Computed values

| compound | space group | case | theory | volume per atom [Å³/atom] | experimental value |
|---|---|---|---|---|---|
| chalcopyrite AgGaS2 | I-42d | -0.75% uniaxial strain along [001] | HSE06 | 22 | unstrained AgGaS2 (I-42d): volume 21.30 Å³/atom (diffraction) |